Calculations on Na2In2GeS6 in Cc (r2SCAN+rVV10 optimized structure) with TASK yield a theoretical least direct gap of 3.46 eV. Measurements on it find a band gap of 3.17 eV (powder, 298 K, UV-vis diffuse reflectance).
With HSE06, corrected for spin-orbit coupling, we obtain for CsCdInTe3 in C2/c a theoretical least direct gap of 1.76 eV. Experimentally, CsCdInTe3 (C2/c) has a band gap of 1.78 eV (direct).
With CAM-B3LYP, we obtain for NaAsSe2 in Pbca (r2SCAN+rVV10 optimized structure) a theoretical least direct gap of 4.10 eV. In experiments on NaAsSe2 (Pc), the band gap is 1.75 eV (powder, optical absorption edge).
With PBE, we obtain for KTP-type thallium titanyl phosphate a theoretical least direct gap of 2.82 eV.
Calculations on Gd2CuO4 (gadolinium cuprate) in I4/mmm with r2SCAN+D4 yield a theoretical least direct gap of 0.97 eV.
With G0W0 from PBE, we obtain for TlHgCl3 in Pnma (r2SCAN+rVV10 optimized structure) a theoretical least direct gap of 4.03 eV. When TlHgCl3 (Pnma) is measured, the band gap is 2.74 eV (single crystal, 292 K, optical absorption edge).
Calculations on Bi2ZnB2O7 (bismuth zinc oxyborate) in Pba2 (at the r2SCAN geometry) with evGW0 yield a theoretical least direct gap of 4.73 eV.
With r2SCAN, we obtain for Rb3Nb2AsSe11 in Cc a theoretical least direct gap of 1.53 eV.
Calculations on wurtzite zinc sulfide in P63mc (at the r2SCAN geometry) with QSGW with the vertex yield a theoretical least direct gap of 3.96 eV. Experiment gives ZnS (P63mc) a band gap of 3.91 eV (2H, 2 K, gap at Gamma).
With vdW-DF2, we obtain for cubic SrTiO3 in Pm-3m a theoretical least direct gap of 2.15 eV. When it is measured, the smallest direct gap is 3.75 eV (cubic perovskite, Γ-Γ).
With G0W0 from PBE, we obtain for sphalerite zinc telluride (r2SCAN+rVV10 optimized structure) a theoretical least direct gap of 2.34 eV. When ZnTe (F-43m) is measured, the band gap is 2.25 eV (sphalerite, at Γ).
With revTPSS, we obtain for spherocobaltite (cobalt carbonate) a theoretical least direct gap of 1.35 eV.
With HISS, we obtain for hexagonal lanthanum oxysulfide (at the r2SCAN geometry) a theoretical least direct gap of 4.89 eV.
Calculations on Zn3As2 (zinc arsenide) in P42/nmc with r2SCAN+rVV10 yield a theoretical least direct gap of 0.22 eV. As measured, Zn3As2 (I41/acd) has a band gap of 1.0 eV.
Calculations on orthorhombic lithium borohydride with PBEsol yield a theoretical least direct gap of 6.84 eV.
Calculations on rock-salt ScN in Fm-3m with r2SCAN0 yield a theoretical least direct gap of 2.96 eV. Experimentally, it has a smallest direct gap of 2.1 eV (rock-salt).
Calculations on rhombohedral BiI3 in R-3 (on the r2SCAN+rVV10 structure) with PBEsol-1/2 yield a theoretical least direct gap of 3.33 eV. Measurements on it find a smallest direct gap of 1.96 eV (single crystal, spectroscopic ellipsometry).
With PBE0, we obtain for Tl2Te3 (dithallium tritelluride) in Cc (r2SCAN+rVV10 optimized structure) a theoretical least direct gap of 1.76 eV. As measured, Tl2Te3 (C2/c) has a band gap of 0.68 eV.
Calculations on GdScS3 in Pnma with rev-vdW-DF2 yield a theoretical least direct gap of 1.14 eV. Measurements on it find a band gap of 2.1 eV (optical band gap).
Calculations on BaB6 (barium hexaboride) in Pm-3m (at the r2SCAN geometry) with HSE06 yield a theoretical least direct gap of 0.39 eV.
With LAK, we obtain for CuNb3O8 in P21/c a theoretical least direct gap of 0.95 eV. When CuNb3O8 (P21/c) is measured, the smallest direct gap is 1.45 eV (powder, optical absorption edge).
With PBE, we obtain for scheelite zirconium germanate a theoretical least direct gap of 3.92 eV.
With HSE06, corrected for spin-orbit coupling, we obtain for Sn2Ta2O7 in Fd-3m a theoretical least direct gap of 2.33 eV.
Calculations on 3C-gallium phosphide with AM05 yield a theoretical least direct gap of 1.84 eV. When it is measured, the smallest direct gap is 2.88 eV (0 K, optical absorption).